First-principles data

At the PBE level, LiLuSe2 (space group R-3m, No. 166) shows a volume of 22.4 A^3/atom. At the r2SCAN+U level, FeOF (space group Ama2) shows a formation energy from the elements of -2.10 eV atom⁻¹. At the r2SCAN level, SrMoO4 (space group I222) shows a net spin moment of 0.00 μ_B/atom. According to PBE, Pb2(BF4)F3 (space group Fdd2, No. 43) (NSP calculation) has a density of 4.90 g/cm³ and a cohesive energy of 4.58 eV atom⁻¹. According to r2SCAN, A-site-ordered perovskite BiCu3Mn4O12 has a density of 6.99 g/cm³, a cohesive energy of 4.61 eV atom⁻¹ and a DOS at EF of 0.20 per eV per atom. According to PBE, KAuTe (space group P63/mmc) has a formation energy from the elements of -0.68 eV atom⁻¹. At the r2SCAN+rVV10 level, NbHTe2 (space group P6_3/mmc, No. 194) shows a net spin moment of 0.00 μ_B/atom. According to r2SCAN+rVV10, Cs2TiS3 (space group C2/m, No. 12) has a net spin moment of 0.00 μ_B/atom. According to r2SCAN+rVV10, Zn2GaPN4 (space group I-4, No. 82) has a volume of 10.5 A^3/atom. According to PBE, sodium orthothiosilicate (space group P-43m, No. 215) has a formation energy from the elements of -0.98 eV atom⁻¹. At the r2SCAN level, LaCdSb2 (space group P4/nmm, No. 129) shows a density of 7.26 g/cm³, a cohesive energy of 3.29 eV atom⁻¹ and a DOS at EF of 0.60 per eV per atom. According to r2SCAN, BeHfN2 (space group P2_1/c, No. 14) has a net spin moment of 0.00 μ_B/atom. According to PBE, La3RuI3 (space group P2_1/m, No. 11) has a net spin moment of 0.00 μ_B/atom. Experimentally, CaFeO2Cl (C2/m) has a volume of 16.21 Å³/atom (diffraction). According to PBE, CaFeO2Cl (space group C2/m, No. 12) has a volume of 16.5 A^3/atom. At the r2SCAN+rVV10 level, BaCuAs (space group P6_3/mmc, No. 194) shows a density of 6.18 g/cm³, an E_hull (compound itself excluded from the hull) of -43 meV per atom and a cohesive energy of 4.05 eV atom⁻¹. According to r2SCAN+rVV10, B2CN2 (space group R3m, No. 160) has a volume of 5.8 A^3/atom.